Simulation summary

[PBE] Mg3ZnIn2 in P-62m: volume = 22.5 A^3/atom
[PBEsol] monoclinic ZrO2 in P21/c: volume = 11.6 A^3/atom [measured: volume 11.73 Å³/atom (298 K, diffraction)]
[PET-MAD-S 1.6+D3(BJ) (machine-learned potential)] luzonite-type In0.25Ga0.75P in P-43m, no. 215: volume = 21.2 A^3/atom
[PBE] KLaO6Sn2 in Amm2, no. 38: volume = 13.9 A^3/atom
[PBE] NiSi2 in Fm-3m, no. 225: volume = 13.5 A^3/atom [measured: volume 13.17 Å³/atom (diffraction)]
[MACE-MPA-0 (machine-learned potential)] LiO6SbTi2 in R3, no. 146: volume = 11.9 A^3/atom
[PBEsol] HfNb3O8 in Pmmm, no. 47: volume = 11.9 A^3/atom
[PBEsol] C3Ge3Si5Sn in Cm, no. 8: volume = 16.1 A^3/atom
[MACE-MPA-0 (machine-learned potential)] A15 GaNb3 in Pm-3n, no. 223: volume = 17.3 A^3/atom [measured: volume 17.21 Å³/atom (diffraction)]
[PBEsol] ordered FeGe0.5Si0.5 in P-6m2, no. 187: volume = 13.1 A^3/atom
[PBEsol] Mg2CdZn2Te5 in Imm2: volume = 31.2 A^3/atom
[r2SCAN] Ag4In5Sn3 in Cm, no. 8: volume = 22.8 A^3/atom
[WC] Ba2CoMnO5 in P4/mmm, no. 123: volume = 13.3 A^3/atom
[PBEsol] SrNbO3 in R-3m: volume = 13.0 A^3/atom [measured: SrNbO3 (Pnma): volume 13.07 Å³/atom (diffraction)]
[PBE+D4] ordered Al0.25Ga0.75P in P-43m, no. 215: volume = 20.2 A^3/atom
[PBEsol] KNaTa2O6 in Pmm2: volume = 12.5 A^3/atom